GFN1-xTB (tight binding) run on Sn2Si3Ge5 [R3m, #160] (remark: without LO-TO splitting) finished: top optical phonon = 348 cm⁻¹
rVV10 run on NbWMo2S8 [P-6m2, #187] (remark: without LO-TO splitting) finished: top optical phonon = 433 cm⁻¹
SevenNet-l3i5 (machine-learned potential) run on Ni3Cu3InBi [Pm] (remark: doubtful: it relaxed to a cell whose proportions differ from the given one's by over 8%; without LO-TO splitting) finished: top optical phonon = 235 cm⁻¹
PET-OMat-S (machine-learned potential) run on V2TaTiC4 [C2/m] (remark: without LO-TO splitting) finished: top optical phonon = 707 cm⁻¹
PET-MAD-S 1.6 (machine-learned potential) run on cubic barium zirconate (remark: without LO-TO splitting) finished: top optical phonon = 485 cm⁻¹ [expt.: highest zone-centre phonon = 520 cm⁻¹ (cubic perovskite, ceramic, IR spectroscopy)]
PBEsol run on Ga2PAs [Pmn21, #31], biaxially strained by +1% in the (001) plane (remark: without LO-TO splitting) finished: top optical phonon = 359 cm⁻¹
LDA run on cubic perovskite sodium antimonate (remark: without LO-TO splitting) finished: top optical phonon = 772 cm⁻¹
PET-OMat-S+D3(BJ) (machine-learned potential) run on BaCa2PAs [P4mm, #99] (remark: without LO-TO splitting) finished: top optical phonon = 325 cm⁻¹
PBE run on GaAl2N3 [Immm, #71], biaxially strained by -2% in the (001) plane (remark: without LO-TO splitting) finished: top optical phonon = 663 cm⁻¹
PBEsol run on MgHg2PAs [P3m1, #156] (remark: without LO-TO splitting) finished: top optical phonon = 179 cm⁻¹
PBEsol run on HfSeO, sheet, +0.5% biaxial strain in its plane (remark: without LO-TO splitting) finished: top optical phonon = 450 cm⁻¹
MACE-MPA-0 (machine-learned potential) run on SiGe [P-6m2, #187] (remark: without LO-TO splitting) finished: top optical phonon = 394 cm⁻¹ [expt.: Si0.5Ge0.5 (diamond-type random alloy, Fd-3m): highest zone-centre phonon = 490 cm⁻¹ (film, 300 K, Raman scattering)]
PBE run on Ga2S2Se [Imm2, #44], biaxially strained by -1.2% in the (100) plane (remark: without LO-TO splitting) finished: top optical phonon = 335 cm⁻¹
PBEsol run on InAlN2 [P3m1, #156], +0.5% [0001] uniaxial strain (remark: without LO-TO splitting) finished: top optical phonon = 702 cm⁻¹
PBEsol run on silver indium telluride (AgInTe2) [P-4m2, #115] (remark: without LO-TO splitting) finished: top optical phonon = 176 cm⁻¹ [expt.: AgInTe2 (I-42d): highest zone-centre phonon = 168 cm⁻¹ (far-infrared reflectivity)]
r2SCAN run on CsCl-type rubidium bromide [Pm-3m, #221], +0.75% [110] uniaxial strain (remark: without LO-TO splitting) finished: top optical phonon = 82 cm⁻¹ [expt.: RbBr (Fm-3m): highest zone-centre phonon = 88 cm⁻¹ (film, far-infrared transmission)]
PET-OMat-S (machine-learned potential) run on ScInN2 [Pm, #6] (remark: without LO-TO splitting) finished: top optical phonon = 583 cm⁻¹
optB88-vdW run on MoReTe4 [Cm] (remark: without LO-TO splitting) finished: top optical phonon = 245 cm⁻¹
PET-MAD-S 1.6 (machine-learned potential) run on SrPbS3 [R3m, #160] (remark: without LO-TO splitting) finished: top optical phonon = 221 cm⁻¹
MACE-MPA-0 (machine-learned potential) run on CdZnSi4O10 [Amm2, #38] (remark: without LO-TO splitting) finished: top optical phonon = 910 cm⁻¹
MACE-MPA-0 (machine-learned potential) run on hafnium diselenide (HfSe2) [I-42d, #122] (remark: without LO-TO splitting) finished: top optical phonon = 221 cm⁻¹
PET-OMat-S+D3(BJ) (machine-learned potential) run on anatase (titanium dioxide), +2% [110] uniaxial strain (remark: without LO-TO splitting) finished: top optical phonon = 613 cm⁻¹ [expt.: unstrained TiO2 (anatase, I41/amd): highest zone-centre phonon = 639 cm⁻¹ (powder, Raman)]
LDA run on Si3Ge5 [P-43m, #215], under biaxial strain of +1% in the (001) plane, other dimensions fixed (remark: without LO-TO splitting) finished: top optical phonon = 402 cm⁻¹
PBEsol run on K2TaNbO6 [P4/mmm, #123] (remark: without LO-TO splitting) finished: top optical phonon = 820 cm⁻¹
PBEsol run on FePt2Pd [P4/mmm, #123], lattice fixed to that of FePt2Ni (remark: without LO-TO splitting) finished: top optical phonon = 270 cm⁻¹
PET-MAD-S 1.6 (machine-learned potential) run on AlZn [P-6m2, #187] (remark: without LO-TO splitting) finished: top optical phonon = 237 cm⁻¹
PBEsol run on WNi [P4/mmm, #123] (remark: without LO-TO splitting) finished: top optical phonon = 226 cm⁻¹
PET-OMat-S (machine-learned potential) run on Mg5SSe3Te [Imm2, #44] (remark: without LO-TO splitting) finished: top optical phonon = 340 cm⁻¹
PET-OMat-S (machine-learned potential) run on Cs3SbAsCl9 [P3m1] (remark: without LO-TO splitting) finished: top optical phonon = 307 cm⁻¹
MEAM (force field) run on hcp lithium [P63/mmc, #194], +1% [11-20] uniaxial strain (remark: without LO-TO splitting) finished: top optical phonon = 252 cm⁻¹
PBE run on Ag3NbS4 [P-43m] (remark: without LO-TO splitting) finished: top optical phonon = 378 cm⁻¹
TPSS run on rock-salt indium nitride [Fm-3m, #225], pressure: 12 GPa (remark: without LO-TO splitting) finished: top optical phonon = 348 cm⁻¹ [expt.: InN (F-43m): highest zone-centre phonon = 457 cm⁻¹ (film, Raman scattering)]